We ran DFT-PBEsol on ZnIn₄Sb₄S (R3m, No. 160) (remark: without LO-TO splitting) and found that its highest phonon wavenumber at q = 0 (without LO–TO splitting) is 291 cm-1.

We ran DFT-HSE06 on BaSr2NiO4 (C2/c) (at 5 GPa) (remark: without LO-TO splitting) and found that its highest phonon wavenumber at q = 0 (without LO–TO splitting) is 655 cm-1.

When MgGa₂SnO₆ (R3, No. 146) is calculated with MACE-MPA-0 (machine-learned potential) (remark: without LO-TO splitting), the highest phonon wavenumber at q = 0 (without LO–TO splitting) is 634 cm-1.

We ran DFT-HSE06 on Ta₃Pt₄ (I4/mmm, No. 139) (remark: without LO-TO splitting) and found that its highest phonon wavenumber at q = 0 (without LO–TO splitting) is 192 cm-1.

Experiment gives unstrained MnWO4 (P2/c) a highest zone-centre phonon of 885 cm⁻¹ (Raman scattering). We ran DFT-PBEsol on manganese tungstate (MnWO₄) (P1̄, No. 2) (at the lattice parameters of CuWO₄) (remark: without LO-TO splitting) and found that its highest phonon wavenumber at q = 0 (without LO–TO splitting) is 835 cm-1.

When Ta₂Ge (I4/mmm, No. 139) is calculated with DFT-PBEsol (remark: without LO-TO splitting), the highest phonon wavenumber at q = 0 (without LO–TO splitting) is 197 cm-1.

We ran DFT-PBEsol on ScInS₃ (P2₁/m, No. 11) (remark: doubtful: it relaxed to a cell whose proportions differ from the given one's by over 8%; without LO-TO splitting) and found that its highest phonon wavenumber at q = 0 (without LO–TO splitting) is 350 cm-1.

When Ag₈SF₆ (R3̄, No. 148) (biaxially strained by +1.5% in the (101̄0) plane, cell otherwise fixed) is calculated with DFT-PBEsol (remark: without LO-TO splitting), the highest phonon wavenumber at q = 0 (without LO–TO splitting) is 351 cm-1.

We ran PET-OMat-S (machine-learned potential) on ZrTiAs₂ (P6̄m2, No. 187) (remark: without LO-TO splitting) and found that its highest phonon wavenumber at q = 0 (without LO–TO splitting) is 280 cm-1.

We ran MACE-MPA-0 (machine-learned potential) on iron platinum (FePt) (P4/mmm, No. 123) (at the lattice parameters of TaPt) (remark: without LO-TO splitting) and found that its highest phonon wavenumber at q = 0 (without LO–TO splitting) is 102 cm-1.

When RuNi₂Ag (R3̄m, No. 166) is calculated with DFT-r2SCAN (remark: without LO-TO splitting), the highest phonon wavenumber at q = 0 (without LO–TO splitting) is 257 cm-1.

We ran PET-MAD-S 1.6 (machine-learned potential) on GaB₄N₄Sb (Imm2, No. 44) (remark: doubtful: it relaxed to a cell whose proportions differ from the given one's by over 8%; without LO-TO splitting) and found that its highest phonon wavenumber at q = 0 (without LO–TO splitting) is 1050 cm-1.